Computed values

## Cd4SSeTe2 in Pm
r²SCAN+D3(BJ) results
volume: 30 Å³/atom

## In2AuAg5 in C222
GGA-PBEsol results
volume: 18 Å³/atom

## TiCrCN in Cm
PW91 results
volume: 9 Å³/atom

## Ni3Ta in Pmmn, +1.5% uniaxial strain along [001]
EAM (force field) results
volume: 12 Å³/atom
lab value: unstrained Ni3Ta (Pmmn): volume = 12.34 Å³/atom (diffraction)

## lanthanum aluminate in P63/mmc
MACE-MPA-0 (machine-learned potential) results
volume: 14 Å³/atom
lab value: LaAlO3 (Pm-3m): volume = 11.11 Å³/atom (diffraction)

## Na2Mn3O7 in P-1
PBE+U results
volume: 12 Å³/atom
lab value: volume = 11.43 Å³/atom (diffraction)

## ordered Sn0.1Si0.4Ge0.5 in R3m, -0.5% biaxial strain in the (10-10) plane
GGA-PBEsol results
volume: 22 Å³/atom

## SnSi3C4 in P-43m, -1% uniaxial strain along [111]
GFN1-xTB (tight binding) results
volume: 12 Å³/atom

## Al2GaInP4 in Pm, Pm order with 46% unlike pairs
GGA-PBEsol results
volume: 21 Å³/atom

## In4N3As in Pmm2
TPSS results
volume: 19 Å³/atom

## orthorhombic GeS in Pnma
rev-vdW-DF2 results
volume: 21 Å³/atom
lab value: volume = 20.48 Å³/atom (diffraction)

## CdPbSe2 in R-3m
LDA results
volume: 25 Å³/atom